crystal, space group, system, method, remark, highest zone-center phonon [cm⁻¹], measured
Sc2O3, P63/mmc, on the lattice of In2O3, MACE-MPA-0 (machine-learned potential), without LO-TO splitting, 549, "unstrained Sc2O3 (Ia-3): highest zone-centre phonon = 669 cm⁻¹ (powder, Raman)"